r²SCAN gives Mn3GaN [Pm-3m] (remark: doubtful) a lowest optical-branch frequency at the BZ center (negative for an imaginary mode) of 146.7 cm-1.
r2SCAN+D4 predicts that CuPt-ordered Ga2PAs has a lowest optical-branch frequency at the BZ center (negative for an imaginary mode) of 72.89 cm-1.
GGA-PBE predicts that tetragonal Al2NiRu [P4/mmm, No. 123] (biaxially strained by -1.6% in the (001) plane) has a lowest optical-branch frequency at the BZ center (negative for an imaginary mode) of 166.2 cm-1.
MACE-MPA-0+D3(BJ) (machine-learned potential) predicts that 3R-moly disulfide [R3m, No. 160] (biaxially strained by +1.5% in the (0001) plane) has a lowest optical-branch frequency at the BZ center (negative for an imaginary mode) of 281.6 cm-1.
GGA-PBE predicts that double perovskite strontium magnesium tungstate [I4/m, No. 87] (at a pressure of 5 GPa) has a lowest optical-branch frequency at the BZ center (negative for an imaginary mode) of 23.51 cm-1, an average ε_∞ of 4.371, a n_∞ (orientational average) of 2.091 and a birefringence Δn (n_e − n_o) of 0.015.
GFN1-xTB (tight binding) predicts that indium mononitride (biaxially strained by -0.75% in the (0001) plane) has a lowest optical-branch frequency at the BZ center (negative for an imaginary mode) of 67.88 cm-1.
GGA-PBE predicts that NaLiNb2O6 [R3] has a lowest optical-branch frequency at the BZ center (negative for an imaginary mode) of 123.8 cm-1, an average ε_∞ of 5.113, a n_∞ (orientational average) of 2.261 and a birefringence Δn (n_e − n_o) of -0.088.
GGA-PBEsol predicts that willemite-II trisilicon tetranitride (at a pressure of 12 GPa) has a lowest optical-branch frequency at the BZ center (negative for an imaginary mode) of 268.9 cm-1 and an average ε_∞ of 4.665. As measured, Si3N4 (P63/m) at ambient pressure has an electronic permittivity of 4.
RPBE predicts that fluorite-type cobalt disilicide (biaxially strained by +1% in the (001) plane) has a lowest optical-branch frequency at the BZ center (negative for an imaginary mode) of 307.2 cm-1.
GGA-PBEsol gives rhombohedral AlGaIn2P4 [R3m, No. 160] a lowest optical-branch frequency at the BZ center (negative for an imaginary mode) of 44.70 cm-1.
PET-MAD-S 1.6 (machine-learned potential) predicts that tetragonal TaSbO5 [I4mm, No. 107] has a lowest optical-branch frequency at the BZ center (negative for an imaginary mode) of -157.4 cm-1.
MACE-MPA-0 (machine-learned potential) gives Zr3Fe4Sb2 [P-62m] a lowest optical-branch frequency at the BZ center (negative for an imaginary mode) of 78.02 cm-1.
GGA-PBE gives Ga4AlSb5 [I-4m2] a lowest optical-branch frequency at the BZ center (negative for an imaginary mode) of 43.50 cm-1.
bond-order (force field) predicts that rhombohedral Cd2SeTe [R3m, No. 160] (biaxially strained by -1% in the (0001) plane) has a lowest optical-branch frequency at the BZ center (negative for an imaginary mode) of 55.47 cm-1.
WC gives tetragonal Pb2SSe [P4/mmm, No. 123] (uniaxially strained by +2% along [001]) a lowest optical-branch frequency at the BZ center (negative for an imaginary mode) of -36.83 cm-1.
DFT-LDA gives orthorhombic GeSi2 [Imm2, No. 44] (at a pressure of 0.5 GPa) a lowest optical-branch frequency at the BZ center (negative for an imaginary mode) of 103.5 cm-1.
DFT-LDA gives rhombohedral diantimony triselenide a lowest optical-branch frequency at the BZ center (negative for an imaginary mode) of 57.52 cm-1.
SevenNet-l3i5 (machine-learned potential) gives cubic Al4P3N [P-43m, No. 215] a lowest optical-branch frequency at the BZ center (negative for an imaginary mode) of 144.4 cm-1.
SevenNet-l3i5 (machine-learned potential) gives orthorhombic Ni2LaDyC4 [Amm2, No. 38] a lowest optical-branch frequency at the BZ center (negative for an imaginary mode) of 79.75 cm-1.
DFT-LDA gives WMo [Cmmm] a lowest optical-branch frequency at the BZ center (negative for an imaginary mode) of 142.8 cm-1.
GGA-PBEsol predicts that cubic Mn2ReSi [Fm-3m, No. 225] has a lowest optical-branch frequency at the BZ center (negative for an imaginary mode) of 169.3 cm-1.
GGA-PBEsol predicts that Al3Te4 [Fd-3m] has a lowest optical-branch frequency at the BZ center (negative for an imaginary mode) of 51.11 cm-1.
PET-MAD-S 1.6 (machine-learned potential) predicts that tetragonal ZrMgLi2O4 [I-4m2, No. 119] (uniaxially strained by -0.8% along [001]) has a lowest optical-branch frequency at the BZ center (negative for an imaginary mode) of -84.47 cm-1.
MACE-MPA-0 (machine-learned potential) gives double perovskite barium yttrium niobate (uniaxially strained by -3% along [111]) a lowest optical-branch frequency at the BZ center (negative for an imaginary mode) of -103.4 cm-1.